Computed values

DFT (r2SCAN) predicts that Na$_3$Tl$_2$OsO$_6$ (C2/m, no. 12) has a mass per unit volume of 7.48 g/cm^3, an energy relative to competing phases of 27 meV/atom, an E$_{coh}$ of 4.02 eV atom⁻¹ and a density of states at the Fermi level of 0.26 per eV per atom.

DFT (r2SCAN) gives CuAl2-type Zr$_2$Ni a modulus of elasticity in shear of 18 GPa and a Young's modulus (Y) of 51 GPa. Measurements on Zr2Ni (I4/mcm) find a Young's modulus of 76.82 GPa (polycrystal, film, nanoindentation).